CsCd13 (Fm-3c): calculated and measured properties

Lattice constant a: calculated: GGA-PBEsol 13.78 Å | lab: 13.92 Å; 13.89 Å (D2_3)